{"formula": "La4Ti2Zn2BiAs3O4", "sg": "Fmm2", "xc": "PBEsol", "volume [Å3/atom]": 19.4}
{"formula": "rhombohedral Mg2In3", "sg": "R-3m", "xc": "PET-MAD-S 1.6 (machine-learned potential)", "volume [Å3/atom]": 23.4}
{"formula": "monoclinic Zr2PtGe", "sg": "P21/m", "xc": "PBEsol", "volume [Å3/atom]": 18.9}
{"formula": "MgTiO3", "sg": "P-1", "xc": "SevenNet-l3i5 (machine-learned potential)", "volume [Å3/atom]": 14.7, "measured": "MgTiO3 (R-3): volume 10.26 Å³/atom (diffraction)"}
{"formula": "monoclinic Mg2ZnNiO4", "sg": "Pm", "xc": "r2SCAN", "volume [Å3/atom]": 11.7}
{"formula": "orthorhombic TaNi2Te2", "sg": "Pnma", "xc": "rVV10", "volume [Å3/atom]": 20.5, "measured": "volume 19.68 Å³/atom (diffraction)"}
{"formula": "monoclinic VMo3B4", "sg": "Pm", "xc": "PBEsol", "volume [Å3/atom]": 9.9}
{"formula": "orthorhombic SrCaPdGa", "sg": "Amm2", "xc": "PBEsol", "volume [Å3/atom]": 26.6}
{"formula": "monoclinic Al3In3Ga2P2As6", "sg": "Cm", "xc": "PBEsol", "volume [Å3/atom]": 24.0}
{"formula": "rhombohedral SmOF", "sg": "R-3m", "xc": "r2SCAN", "volume [Å3/atom]": 14.2}
{"formula": "monoclinic BaCuCrS3", "sg": "P21/m", "xc": "SevenNet-0 (machine-learned potential)", "volume [Å3/atom]": 20.7}
{"formula": "cubic BaIrGe", "sg": "P213", "xc": "PET-MAD-S 1.6 (machine-learned potential)", "volume [Å3/atom]": 25.6}